Calculated properties

tetragonal Ta2CN in P4/mmm was studied in r2SCAN, where its E_f equals -0.8 eV/atom.
In experiments on LiF (Fm-3m), the formation enthalpy is -616.9 kJ/mol (298 K, NIST-JANAF thermochemical tables). Within HSEsol, wurtzite LiF is found to have an E_f of -3.1 eV/atom.